Na$_{2}$ZnGeO$_{4}$ [Pc, no. 7], O-site S (site 1 of 4), 1-in-16 replacement by HSE06 -> lattice constant a 5.482 Å, lattice constant b 5.592 Å, lattice constant c 8.997 Å, mean distance from the doped site to its 2 nearest neighbours 2.229 Å, change in volume per atom 3.514 %
Ga$_{2}$AlNP$_{2}$ [P3m1, no. 156], Al-site In (next to 1 N), x_In = 16.7% by r2SCAN -> lattice constant a 3.659 Å, lattice constant c 18.08 Å, mean distance from the doped site to its nearest neighbour 2.180 Å, change in volume per atom 1.580 %
Zn3HgS3Se [Amm2] by HSE06 -> lattice constant a 3.960 Å, lattice constant b 7.946 Å, lattice constant c 11.26 Å, density 5.360 g/cm³, mean distance to the nearest neighbour 2.386 Å, mean distance from Se to its 4 nearest neighbours 2.479 Å
Ti$_{4}$VAl$_{2}$C$_{3}$ [R3m, no. 160], C-site Si (site 2 of 3), 1-in-12 replacement by r2SCAN -> lattice constant a 3.068 Å, lattice constant c 48.12 Å, mean distance from the doped site to its 6 nearest neighbours 2.304 Å, change in volume per atom 2.770 %
W$_{4}$CoCuAl$_{10}$ [Pmmm, no. 47] by PBEsol -> lattice constant a 3.751 Å, lattice constant b 7.477 Å, lattice constant c 8.189 Å
Ta2Ni3Zn [P63/mmc], V substituting for Ta, 1 in 12 by r2SCAN -> lattice constant a 4.833 Å, lattice constant c 7.713 Å, mean distance from the doped site to its 16 nearest neighbours 2.820 Å, change in volume per atom -0.309 %
TaFeSi [Pnma, no. 62] by r2SCAN -> lattice constant a 6.153 Å, lattice constant b 3.725 Å, lattice constant c 6.890 Å; vs measured: a = 6.158, b = 3.712, c = 7.086 Å (powder diffraction, on the paper's own axes)
In$_{3}$Al$_{3}$P$_{2}$As$_{4}$ [P3m1, no. 156] by HSE06 -> lattice constant a 4.112 Å, lattice constant c 20.24 Å
Sc5Ge2Te2 [Cmce], Si substituting for Ge, 1 in 8 by r2SCAN -> lattice constant a 14.31 Å, lattice constant b 7.403 Å, lattice constant c 7.417 Å, mean distance from the doped site to its 9 nearest neighbours 2.806 Å, change in volume per atom -0.304 %
Ti$_{3}$Nb$_{3}$Al$_{10}$ [Cmmm, no. 65], Nb-site Zr (next to 12 Al), 1-in-6 replacement by r2SCAN -> lattice constant a 7.855 Å, lattice constant b 16.71 Å, lattice constant c 3.930 Å, mean distance from the doped site to its 12 nearest neighbours 2.882 Å, change in volume per atom 1.110 %
Mn$_{12}$Al$_{23}$Tl [Amm2, no. 38] by r2SCAN (remark: not the ground state) -> lattice constant a 7.520 Å, lattice constant b 11.24 Å, lattice constant c 12.15 Å
ScInN2 [P-4m2], C substituting for N, 1 in 16 by r2SCAN -> lattice constant a 3.512 Å, lattice constant c 4.901 Å, mean distance from the doped site to its 4 nearest neighbours 2.203 Å, change in volume per atom 0.799 %